formula	space group	system	theory	remark	result	expt.
HfVO4	Cmmm	-	r²SCAN+rVV10	-	net magnetic moment 0.17 μB/atom	-
Zn4SSeTe2	No. 111	-	HSE06	-	computed smallest direct gap 1.952 eV	-
Ru2RhNi	No. 156	-	PBE	-	density of states within about 0.2 eV of the Fermi level 1.270 states/eV per atom; Drude plasma energy (mean over directions) 6.256 eV; Drude plasma energy (in the basal plane) 6.488 eV; Drude plasma energy (along c) 5.762 eV; resistivity times mean free path, ρλ (mean over directions) 5.628 10⁻¹⁶ Ω m²; resistivity times mean free path, ρλ (in the basal plane) 5.418 10⁻¹⁶ Ω m²	-
GdWVO6	No. 163	-	PBE+U	-	largest spin moment on one atom 6.850 μB	-
tin carbide	No. 160	-	LDA	-	computed smallest direct gap 0.999 eV	-
LiMgC12	No. 191	-	r2SCAN	without LO-TO splitting	highest zone-center phonon frequency 1465 cm-1	-
BST50	No. 123	-2% biaxial strain in the (110) plane	rigid-ion Morse (force field)	-	volume 12.1 Å³/atom	-
AlNbC2	No. 186	-	PET-OMat-S (machine-learned potential)	-	bulk modulus 152 GPa	-
SiPbN2F2	No. 65	at 7.5 GPa	r2SCAN	doubtful	density of states within about 0.2 eV of the Fermi level 0.048 states/eV per atom	-
scandium aluminate	No. 161	-	r²SCAN+D3(BJ)-ATM	-	mean electron effective mass 3.16 m_e	-
ZrTiN2	R-3m	at 10 GPa	PBEsol	-	computed band gap 0.00 eV	-
cubic SrTiO3	Pm-3m	+2% uniaxial strain along [001]	rigid-ion Morse (force field)	-	volume 12.2 Å³/atom	unstrained SrTiO3 (Pm-3m): volume 11.91 Å³/atom (diffraction)
Fe7Mn	No. 65	-	PBE	-	net magnetic moment 2.01 μB/atom	-
RhCo7	C2/m	+1% uniaxial strain along [001]	PBEsol	-	volume 10.9 Å³/atom	-
β-Sn3N4	P63/m	-	MACE-MPA-0 (machine-learned potential)	-	lowest optical phonon at the zone centre (negative if imaginary) -47.01 cm⁻¹	-
TaMoCo2	No. 65	-	AM05	-	formation energy -0.06 eV/atom	-